First-principles data

| compound | space group | case | functional | remark | result | expt. |
|---|---|---|---|---|---|---|
| AlCu | R$\bar{3}$m | - | DFT (PBEsol) | - | volume 13.4 Å³ per atom | AlCu (C2/m): volume 14.03 Å³/atom (diffraction) |
| Ga$_{2}$ZnY$_{9}$ | Cmmm | - | PBEsol+U | - | density of states within about 0.4 eV of the Fermi level 1.186 states/eV per atom | - |
| In$_{2}$Si$_{7}$ | P$\bar{3}$1m | - | HSE06 hybrid DFT | - | density of states within about 0.2 eV of the Fermi level 0.309 states/eV per atom | - |
| SnTiZrS$_{6}$ | R$\bar{3}$ | R$\bar{3}$ site ordering, fraction of unlike pairs = 0% | PET-OMAD-S+D3(BJ) (machine-learned potential) | doubtful: it relaxed to a cell whose proportions differ from the given one's by over 8% | volume 19.6 Å³ per atom | - |
| GaNi$_{9}$Sc$_{2}$ | P4/mmm | biaxially strained by -2.4% in the (001) plane | r2SCAN meta-GGA | - | net magnetic moment 0.18 μB per atom | - |
| Pt$_{3}$Fe | I4/mmm | - | HSE06 hybrid DFT | - | net magnetic moment 1.18 μB per atom | Pt3Fe (disordered fcc, Fm-3m): saturation moment per atom 1 μB (disordered by cold working, low temperature) |
| SnAl$_{2}$GaRhSc$_{3}$Ge | Ima2 | - | DFT-LDA | - | density of states within about 0.4 eV of the Fermi level 0.372 states/eV per atom | - |
| C18H12CuS12 | P-1 | - | DFT-LDA | - | formation energy 0.05 eV per atom | - |
| CrPt2Ga | P4/mmm | - | DFT (PBEsol) | - | bulk modulus 204 GPa | - |
| Bi$_{2}$Ca$_{2}$Sr$_{2}$Se | I4/mmm | 1 GPa | PET-OMAD-S (machine-learned potential) | - | volume 33.9 Å³ per atom | - |
| BaO4 | P2/m | - | RPA@r2SCAN | - | formation energy -1.01 eV per atom | - |
| BaSr2Lu2O6 | I4/mmm | on the lattice of BaSr2Sc2O6 | CAM-B3LYP+SOC | - | calculated smallest direct gap 7.105 eV | - |